Simulation summary

rhombohedral SnSi6C7 (R3m) (+1.5% uniaxial strain along [11-20]) was studied in GFN1-xTB (tight binding) (remark: doubtful), where its electron band mass equals 0.69 m₀. BaS (P63/mmc) (+2.4% uniaxial strain along [1-100], other dimensions held) was studied in PBE, where its energy difference ΔE with respect to the unstrained lattice equals 4.052 meV per atom and its σ (uniaxial, tension positive) equals 1.616 GPa. Within PBE, rhombohedral YZnGaO4 (R3m) is found to have a bulk elastic modulus of 146 GPa. orthorhombic HfTiO2S2 (Cmmm) was studied in PBEsol, where its atomic volume equals 15.2 Å3/atom. cubic Pd4C (Pm-3m) was studied in r²SCAN, where its ΔHf equals 0.23 eV/atom. Within PBEsol, Ti2IrCo2Al (Amm2) (+0.75% biaxial strain in the (100) plane) is found to have an atomic volume of 13.2 Å3/atom. Within GLLB-SC, monoclinic YScGa2O6 (P2_1/c) is found to have a directionally averaged hole effective mass (harmonic mean) of 1.535 m₀. Within PET-OMat-S (machine-learned potential), trigonal AsAlN2 (P3m1) is found to have an atomic volume of 14.6 Å3/atom. Within r²SCAN, trigonal NbSi5C6 (P3m1) is found to have a density of 3.848 g/cc, a nearest-neighbor distance averaged over all atoms of 1.907 Å, a unit-cell edge length a of 3.117 Å, a c-axis lattice parameter of 15.66 Å and a mean distance between the niobium site and the 4 closest atoms of 2.073 Å. In experiments on unstrained AgCl (Fm-3m), the electronic permittivity is 3.9 and the refractive index is 2.071 (at 589.3 nm). B3 silver(I) chloride (+2% uniaxial strain along [110]) was studied in PBE (remark: doubtful), where its orientationally averaged electronic relative permittivity εr,∞ equals 3.762 and its polarization-averaged long-wavelength refractive index equals 1.940. Within PET-OMat-S (machine-learned potential), YNi2Si2 (I4/mmm) (-1% uniaxial strain along [001]) is found to have an energy difference ΔE with respect to the unstrained lattice of 0.772 meV per atom and a σ (uniaxial, tension positive) of -1.654 GPa. Within r²SCAN, orthorhombic ordered W0.5Mo0.5N (Pmma) (+2% uniaxial strain along [010]) is found to have a DOS near EF (about ±0.2 eV) of 0.399 states/eV per atom, an energy difference ΔE with respect to the unstrained lattice of 6.115 meV per atom and a σ (uniaxial, tension positive) of 9.790 GPa. Within GFN1-xTB (tight binding), hexagonal ordered MoS0.5Se1.5 (P-6m2) (remark: doubtful: it relaxed to a cell whose proportions differ from the given one's by over 8%) is found to have an electron band mass of 1.36 m₀. Measurements on BN (cubic, F-43m) find a shear modulus of 409 GPa (isotropic average). Measurements on BN (α, P63/mmc) find a Young's modulus of 84.83 GPa (ceramic, 298 K, hot-pressed, parallel to pressing direction). Within r²SCAN, BN (Fm-3m) is found to have an isotropic shear modulus μ (Hill approximation) of 328.0 GPa, a Hill-averaged Young's modulus of 772.5 GPa, a single-crystal elastic constant C11 of 542.1 GPa, a single-crystal elastic constant C12 of 327.7 GPa and a single-crystal elastic constant C44 of 662.5 GPa. Heusler Co2FeIn was studied in PBE, where its net spin moment equals 1.28 Bohr magnetons per atom. orthorhombic ordered Ge0.5Si0.5O2 (Cmmm) (-2% uniaxial strain along [100]) was studied in HSE06@PBE, where its theoretical minimum direct band gap equals 5.163 eV. As measured, unstrained Nb2O5 (orthorhombic, Pbam) has a band gap of 3.5 eV. monoclinic niobia (P2_1/m) (+2.4% uniaxial strain along [100], other dimensions held) was studied in HSE06@PBE, where its theoretical minimum direct band gap equals 4.752 eV. Within PBEsol, NiAs-type chromium monoantimonide (spins alternating (0001) planes) (remark: doubtful: it includes the strain energy of another functional's geometry) is found to have a ΔE vs. ferromagnetic start of -122.6 meV per Cr atom. Within PET-OMat-S (machine-learned potential), orthorhombic ordered SnS1.5Se0.5 (Imm2) (-0.75% biaxial strain in the (001) plane) is found to have an atomic volume of 24.9 Å3/atom. Within PW91, rhombohedral CsZnCl3 (R-3m) (remark: doubtful) is found to have a directionally averaged hole effective mass (harmonic mean) of 1.205 m₀. cubic HfNiGe (F-43m) (on the lattice of HfNiSn) was studied in PBEsol, where its bulk elastic modulus equals 88 GPa. trigonal SnPtS3Se (P3m1) (-1.6% biaxial strain in the (0001) plane) was studied in PBE, where its theoretical minimum direct band gap equals 1.337 eV. Experiment gives Ba2Bi2O5 (P21/c) a = 7.341, b = 7.579, c = 6.072 Å (synchrotron X-ray and neutron powder diffraction, on the paper's own axes). Within r²SCAN, Ba2Bi2O5 (P21/c) (-2.4% biaxial strain in the (001) plane) is found to have a unit-cell edge length a of 7.237 Å, a unit cell dimension b of 7.362 Å, a c-axis lattice parameter of 6.340 Å, a density of 7.763 g/cc, a nearest-neighbor distance averaged over all atoms of 2.196 Å and a shortest Bi nearest-neighbour distance of 2.061 Å. Within PBEsol, Zn2AsF (R3m) (at 10 GPa) is found to have an atomic volume of 14.0 Å3/atom. MgHgSeTe (R3m) was studied in HSE06, where its theoretical minimum direct band gap equals 1.022 eV. Within HSE06, tetragonal ordered In0.5Al0.5Sb (P-4m2) (+1.5% biaxial strain in the (001) plane) is found to have a theoretical E_gap of 1.12 eV. Within CHGNet 0.3.0+D3(BJ) (machine-learned potential), beta-NaFeO2-type zinc germanium dinitride (+1.2% biaxial strain in the (001) plane) is found to have an energy difference ΔE with respect to the unstrained lattice of 2.576 meV per atom and a mean in-plane stress (negative in compression) of 3.021 GPa. Within PBE, tetragonal Hf2HF (P-4m2) (at 6 GPa) is found to have a DOS near EF (about ±0.2 eV) of 0.486 states/eV per atom and an average electron speed at the Fermi level of 3.364 10⁵ m/s. In experiments on YTaO4 (P2/c), the optical gap is 5.1 eV (at an unstated temperature, from absorption and luminescence, on a powder). tetragonal yttrium orthotantalate (P-4m2) (at 7.5 GPa) was studied in HSE06@PBE, where its theoretical E_gap equals 4.34 eV. Within SevenNet-l3i5 (machine-learned potential), tetragonal NaAg2PS4 (I-42m) is found to have an isotropic shear modulus μ (Hill approximation) of 9.13 GPa, a Hill-averaged Young's modulus of 25.34 GPa, a single-crystal elastic constant C11 of 51.60 GPa, a single-crystal elastic constant C12 of 34.28 GPa, a single-crystal elastic constant C13 of 34.26 GPa and a single-crystal elastic constant C33 of 37.76 GPa. Within PBEsol, tetragonal La2Co2O3Se2 (I4/mmm) (spins alternating (101) planes) is found to have a density of 7.191 g/cc and a nearest-neighbor distance averaged over all atoms of 2.270 Å. Hf3Bi2S3 (P-62m) was studied in revPBE, where its atomic volume equals 25.0 Å3/atom.